Calculated properties

Mg5HfAu6 (C2/m), (100) surface, 7.0 Å film; DFT (LDA); DOS near E$_{F}$ (about ±0.2 eV): 0.458 states/eV per atom
rhombohedral PbReF$_{6}$ (R$\bar{3}$); DFT (r2SCAN); cell parameter a: 5.396 Å; lattice parameter c: 15.82 Å
LaAg2AlIn (P4/mmm); DFT-PBEsol; ΔH$_{f}$: -0.34 eV/atom
orthorhombic Sc$_{3}$TiN$_{4}$ (Cmmm), V$_{N}^{0}$ defect (next to 4 Sc and 2 Ti), 32-atom supercell; hybrid DFT (HSE06); DOS near E$_{F}$ (about ±0.4 eV): 0.186 states/eV per atom
TiTaSi (P31m), Sb substituting for Si (6-fold site), 1 in 9; DFT (LDA) (remark: doubtful: the average over energy may be far from the value at the Fermi level itself, and can even change the other way); DOS near E$_{F}$ (about ±0.4 eV): 0.795 states/eV per atom
La5Zn3 (P4/mmm), Ga substituting for Zn (site 1 of 2), 1 in 12; DFT-PBEsol (remark: doubtful); ΔE$_{sub}$: -0.56 eV
cubic MgHfIr$_{2}$ (Fm$\bar{3}$m); optB88-vdW; DOS near E$_{F}$ (about ±0.2 eV): 0.126 states/eV per atom
tetragonal In$_{5}$NAs$_{4}$ (I$\bar{4}$), H$_{i}^{0}$ defect, 30-atom supercell; rev-vdW-DF2; calculated electronic gap between occupied and empty levels: 0.000 eV
orthorhombic YZn$_{3}$ (Pnma); DFT-PBEsol; atomic volume: 17.5 Å³/atom [measured: volume = 18.62 Å³/atom (diffraction)]
monoclinic FrGaS$_{2}$ (C2/c), (100) surface plane, d$_{slab}$ = 10.3 Å; DFT-PBEsol; CBM depth below vacuum: 2.56 eV
orthorhombic ordered W$_{0.75}$Mo$_{0.25}$Se$_{1.5}$Te$_{0.5}$ (Imm2), Mo$_{Te}^{0}$ defect, 24-atom supercell; r²SCAN+rVV10; total spin moment per cell: 2 μ_B; maximum local spin moment: 1.640 μ_B
monoclinic ordered Sr$_{3}$As$_{1.5}$P$_{0.5}$ (Cm); PET-OMAD-S (machine-learned potential); atomic volume: 31.0 Å³/atom
Mg5Ag4Zn (P4/mmm); hybrid DFT (HSE06); DOS near E$_{F}$ (about ±0.2 eV): 0.218 states/eV per atom
CsCl-type GdCu, (110) surface plane, d$_{slab}$ = 7.3 Å; DFT (r2SCAN); DOS near E$_{F}$ (about ±0.2 eV): 0.998 states/eV per atom; spin polarisation of the electronic states near the Fermi level: 21.82 %; maximum local spin moment: 7.375 μ_B
tetragonal RhNi$_{4}$Al$_{5}$ (P4/mmm), (110) surface plane, d$_{slab}$ = 8.2 Å; vdW-DF3-opt2 (remark: doubtful: it includes the strain energy of another functional's geometry); γ$_{surf}$: 1.83 J/m2
TaAu4 (I4/mmm), (110) surface, 4.1 Å film; EAM (force field); γ$_{surf}$: 1.20 J/m2
tetragonal ordered In$_{0.4}$Ga$_{0.6}$Sb (I$\bar{4}$m2), (100) surface plane, d$_{slab}$ = 6.7 Å; r²SCAN+rVV10; CBM depth below vacuum: 4.52 eV
Ca3PdIn3Ge2 (P-62m); DFT-PBEsol; elastic stiffness coefficient c$_{33}$: 100.8 GPa; elastic stiffness coefficient c$_{44}$: 52.35 GPa; Poisson's ratio ν$_{H}$ in the Hill approximation: 0.234; longitudinal sound velocity v$_{l}$ (polycrystalline): 4.436 km s⁻¹; transverse acoustic velocity v$_{T}$ in polycrystalline form: 2.615 km s⁻¹; Debye temperature from elastic constants: 306.1 K
hexagonal CaNi$_{4}$B (P6/mmm), C$_{B}$ defect, 1 out of 6; hybrid DFT (HSE06) (remark: doubtful: it includes the strain energy of another functional's geometry); ΔE$_{sub}$: 0.92 eV
tetragonal Pu$_{2}$Pd$_{2}$In (P4/mbm), (100) surface plane, d$_{slab}$ = 3.7 Å; PBEsol+SOC (remark: not the ground state; doubtful: the cells may be in different spin or electronic states, so their differences needn't come from the stated change); maximum absolute local orbital moment: 2.941 μ_B
orthorhombic Na$_{2}$Pd$_{3}$O$_{4}$ (Immm), Ga$_{Pd}$ defect (site 2 of 2), 1 out of 12; GAM (remark: doubtful: the moment doesn't fit the electron count, so bands are partly filled on this k-mesh); total spin moment per cell: 0.572 μ_B; maximum local spin moment: 0.106 μ_B
cubic VWMoMn (F$\bar{4}$3m), Ti$_{V}$ defect, 1 out of 8; mBEEF (remark: doubtful: it includes the strain energy of another functional's geometry); ΔE$_{sub}$: -0.73 eV
rhombohedral MgCdZn$_{5}$O$_{7}$ (R3m); hybrid DFT (HSE06); calculated largest energy gap near the Fermi level: 2.021 eV; calculated electronic gap between occupied and empty levels: 2.021 eV
L12 TaRh$_{3}$; rMS-RPBEl; DOS near E$_{F}$ (about ±0.4 eV): 0.544 states/eV per atom